| Crystal | Space group | Case | measured | Theory | Remark | Result |
|---|---|---|---|---|---|---|
| Mo4W3 | R3m | - | - | PET-OMAD-S (machine-learned potential) | - | volume 15.5 Å³ per atom |
| TiSiO4 | Cmmm | on the lattice of SiGeO4 | - | MS2 | - | theoretical band gap 1.53 eV |
| Sn4S3Se5 | Cm | under biaxial strain of -1% in the (100) plane | - | LDA | doubtful | electron effective mass 0.26 electron masses |
| SnGeSi14 | Amm2 | - | - | r2SCAN | doubtful: it includes the strain energy of another functional's geometry | formation energy 0.04 eV per atom |
| rhombohedral barium titanate | - | - | BaTiO3 (P4mm): electronic permittivity = 5.76 (square of refractive index), size of the birefringence = 0.064 (single crystal, at 600 nm); BaTiO3 (perovskite, P4mm): refractive index = 2.4 | PBEsol | - | lowest optical phonon at the zone centre (negative if imaginary) 171.2 cm⁻¹; mean electronic relative permittivity 5.972; long-wavelength refractive index (mean over directions) 2.444; birefringence (extraordinary less ordinary index) -0.099 |
| SnZrPb2O6 | Pmm2 | - | - | MACE-MPA-0 (machine-learned potential) | - | lowest optical phonon at the zone centre (negative if imaginary) -67.19 cm⁻¹ |
| Ga3In5Te8 | C2 | - | - | PET-OMAD-S (machine-learned potential) | - | bulk modulus 23 GPa |
| TiWNi3Al3 | R3m | - | - | r²SCAN+rVV10 | - | density of states within about 0.2 eV of the Fermi level 0.439 states/eV per atom |
| Zn2BiBr | R3m | - | - | r²SCAN+D4+SOC | - | volume 30.3 Å³ per atom |
| NiFe3Zn2O8 | R-3m | - | - | PBE+U | - | magnetic moment 1.14 μB per atom |
| baddeleyite-type hafnium oxide | - | +3% uniaxial deformation along [100], cell otherwise fixed | - | PBE | - | energy relative to the unstrained cell 10.66 meV/atom; uniaxial stress, positive in tension 9.835 GPa |
| SnGeRhVS6 | - | 2D form | - | PBEsol | doubtful | electron affinity 3.71 eV |
| SnGe | I-4m2 | under biaxial strain of +1% in the (110) plane | - | PBE | - | strain normal to the (110) plane -0.664 % |
| Mn2SeO4F2 | C2/c | - | - | PBE+U | - | magnetic moment 0.00 μB per atom |
| Bi2Al2Li3 | C2/m | under biaxial strain of +2% in the (010) plane | - | PBEsol | - | lattice constant a 17.00 Å; lattice constant b 4.487 Å; lattice constant c 4.450 Å; density 4.954 g/cm³; mean distance to the nearest neighbour 2.832 Å; shortest distance from Bi to its first shell of neighbours 2.799 Å |
| Co2SrCO | Fmmm | - | - | PBE | - | density 4.898 g/cm³; mean distance to the nearest neighbour 2.028 Å; lattice constant a 8.339 Å; lattice constant b 8.632 Å; lattice constant c 8.798 Å; mean distance from the Sr site to its 16 nearest neighbours 3.144 Å |
| hafnium titanate (HfTiO4) | I-4m2 | - | HfTiO4 (Pbcn): density = 7.21 g/cm³ | PBEsol | - | lattice constant a 3.878 Å; lattice constant c 10.03 Å; density 6.396 g/cm³; mean distance to the nearest neighbour 1.978 Å; shortest distance from Ti to its first shell of neighbours 1.968 Å; longest distance from Ti to its first shell of neighbours 1.975 Å |
| Mo3ReS8 | P-6m2 | +1.6% biaxial strain in the (0001) plane | - | PBE+D3(BJ) | - | strain normal to the (0001) plane -0.693 % |
| NiLaPS | P4/nmm | - | - | MACE-MPA-0 (machine-learned potential) | doubtful: it relaxed to a cell whose proportions differ from the given one's by over 8% | lowest optical phonon at the zone centre (negative if imaginary) -108.9 cm⁻¹ |
| Ba6SiGeO10 | I-42m | under biaxial strain of -1% in the (110) plane | - | r2SCAN | - | lattice constant a 7.305 Å; lattice constant c 11.34 Å; density 5.951 g/cm³; mean distance to the nearest neighbour 2.130 Å; shortest distance from Si to its first shell of neighbours 1.643 Å; longest distance from Si to its first shell of neighbours 1.646 Å |
| Ti3ZrO8 | P2/m | under biaxial strain of -1% in the (010) plane | - | r2SCAN | without LO-TO splitting | highest zone-center phonon 823 cm⁻¹ |
| Cu2BiGaO4 | P-3m1 | - | - | MACE-MPA-0 (machine-learned potential) | without LO-TO splitting | highest zone-center phonon 628 cm⁻¹ |
| hexagonal tungsten mononitride | P-6m2 | - | volume = 10.23 Å³/atom (diffraction) | PET-OMat-S (machine-learned potential) | - | volume 10.4 Å³ per atom |
| Cd3SSeTe | Cm | - | - | PBE | doubtful | hole mass (harmonic mean over directions) 0.152 m_e |